DFT results

platinous sulfide (space group P4₂/mmc, tetragonal) / rVV10 / volume 19.5 Å³ per atom [measured: volume = 18.36 Å³/atom (diffraction)]
orthorhombic tungsten(IV) telluride / r2SCAN / net moment 0.00 μB per atom
sursassite Mn₂Al₃Si₃O₁₄H₃ / AM05 / volume 9.1 Å³ per atom [measured: volume = 9.33 Å³/atom (diffraction)]
MnAl2O4 spinel (space group Fd-3m) / SCAN / energy of formation -2.96 eV per atom [measured: formation enthalpy = -2100.4 kJ/mol, or -3.1099 eV/atom (cubic, 298 K)]
VCuRb₂S₄ (space group Fddd, orthorhombic), on the r2SCAN+rVV10 structure / r2SCANh / calculated band gap 2.15 eV
B1 barium monosulfide / HSE06 / energy of formation -2.31 eV per atom [measured: formation enthalpy = -440 kJ/mol (NaCl type (B1), 298 K)]
fergusonite samarium orthoniobate / r2SCANh / lattice constant a 7.185 Å / lattice constant b 11.177 Å / lattice constant c 5.138 Å / cell angle β 131.60 degrees [measured: b = 11.18 Å (powder XRD, on the paper's own axes)]
PrFe4P12 (space group Im-3) / vdW-DF2 / isotropic shear modulus 96.8 GPa / isotropic Young's modulus 226 GPa / isotropic Poisson's ratio 0.167 / elastic constant C11 245 GPa / elastic constant C12 46.9 GPa / elastic constant C13 46.9 GPa
Cu3SbSe3 (space group Pnma) / vdW-DF2 / volume 24.4 Å³ per atom [measured: volume = 20.70 Å³/atom (diffraction)]
carobbiite (potassium fluoride) / r2SCANh / electronic permittivity 1.90 [measured: electronic permittivity = 1.83]
Mn₃Sm₂Sb₄S₁₂ (space group C2/m, monoclinic) / PBE0 / energy of formation -1.03 eV per atom
GdIn3 (space group Pm-3m) / r2SCANh / spin moment of Gd 7.22 μB
calcite-type iron(II) carbonate / LAK (remark: in its own antiferromagnetic order) / net moment 0.00 μB per atom
pyrochlore ytterbium dititanate / HSE06+D3 / energy of formation -3.43 eV per atom
GdK₃F₆ (space group P2₁/c, monoclinic) / revPBE / net moment 0.70 μB per atom
skutterudite cobalt triarsenide / PBEsol / volume 16.9 Å³ per atom [measured: volume = 17.26 Å³/atom (diffraction)]